r²SCAN+U predicts that V$_{2}$F$_{5}$ [C2/c, monoclinic] (remark: the magnetic order is undecided) has a largest local moment of 1.90 Bohr magnetons, a μ_0M_s of 0.69 T, an absolute value of the spin polarization at E$_{F}$ of 100 % and an energy change from FM to the most stable non-FM ordering of 1 meV per magnetic atom.
HSE06+D3 gives K$_{2}$LaBiSe$_{4}$ [P2/m, monoclinic] a theoretical bandgap energy of 2.48 eV.
r2SCAN gives RbNa$_{3}$SiO$_{4}$ [C2/c, monoclinic] a formation energy of -2.25 eV per atom.
r2SCAN gives rhombohedral EuSc4S5 [#166] (remark: the magnetic order is undecided) a largest local moment of 6.76 Bohr magnetons, a μ_0M_s of 0.00 T, an absolute value of the spin polarization at E$_{F}$ of 0.0 % and an energy change from FM to the most stable non-FM ordering of -2 meV per magnetic atom.
r2SCAN gives ScNi$_{2}$CuZn$_{2}$ [P6/mmm, hexagonal] a net magnetization of 0.00 μB/atom.
r²SCAN+U predicts that FeRuTa2O8 [Imm2] has a formation energy of -2.43 eV per atom.
r2SCAN predicts that PdGa$_{2}$ [Fm$\bar{3}$m, cubic] has a mass density of 7.87 g/cm^3, an energy relative to competing phases of 20 meV/atom, a cohesive energy of 3.70 eV per atom and a N(E$_{F}$) of 0.35 per eV per atom.
r2SCAN predicts that CuScO$_{3}$ [R3c, rhombohedral] has a volume of 10.4 Å³ per atom.
r2SCAN gives Y3AlC [Pm-3m] a volume of 23.4 Å³ per atom.
r2SCAN gives Sr$_{2}$CuO$_{2}$Br [R$\bar{3}$m, rhombohedral] an optical dielectric constant calculated with r2SCAN of 3.64.
r2SCAN gives quartz-type boron orthophosphate [P3$_{1}$21, trigonal] a mass density of 3.06 g/cm^3, an energy relative to competing phases of 27 meV/atom and a cohesive energy of 5.94 eV per atom. Experimentally, BPO4 (P3121) has a density of 3.069 g/cm³ (high-pressure trigonal, quartz form, X-ray density).
r²SCAN+U gives Mn$_{3}$Al$_{8}$O$_{18}$ [P$\bar{1}$, triclinic] a volume of 9.0 Å³ per atom.
r2SCAN predicts that K$_{15}$Pb$_{2}$ [I4/mmm, tetragonal] has a mass density of 1.47 g/cm^3, an energy relative to competing phases of 26 meV/atom, a cohesive energy of 1.14 eV per atom and a N(E$_{F}$) of 0.71 per eV per atom.
r²SCAN+D4 gives NbI$_{2}$Cl [C2/m, monoclinic] a volume of 31.7 Å³ per atom.
PBE gives caesium antimonide [Pm$\bar{3}$m, cubic] a theoretical bandgap energy of 0.00 eV. In experiments on Cs3Sb (alloy, Fd-3m), the band gap is 1.6 eV (300 K).
PBE predicts that Cs$_{2}$HfTe$_{3}$ [C2/m, monoclinic] has a net magnetization of 0.00 μB/atom.
r2SCAN predicts that BaAg$_{2}$P$_{4}$ [I4/mmm, tetragonal] has a theoretical bandgap energy of 0.00 eV.
r²SCAN+U predicts that Li$_{5}$Fe$_{2}$Si$_{2}$O$_{9}$ [P$\bar{1}$, triclinic] has a volume of 8.1 Å³ per atom.
PBE gives NaYF4 [P1] a volume of 12.6 Å³ per atom.
r²SCAN+U predicts that Pr$_{4}$Mn$_{3}$GeO$_{12}$ [P2$_{1}$, monoclinic] has a formation energy of -2.93 eV per atom.
PBE gives Gd$_{3}$MoO$_{6}$ [R$\bar{3}$, rhombohedral] a formation energy of -2.95 eV per atom.
r²SCAN+rVV10 gives PdHfSe$_{2}$ [P$\bar{3}$m1, trigonal] a net magnetization of 0.00 μB/atom.
r²SCAN+U gives RbFe$_{4}$Nb$_{3}$O$_{12}$ [P1, triclinic] a largest local moment of 3.35 Bohr magnetons, a μ_0M_s of 0.00 T and an energy change from FM to the most stable non-FM ordering of -53 meV per magnetic atom.
r2SCAN predicts that AcRhTe [P213] has a theoretical bandgap energy of 0.00 eV.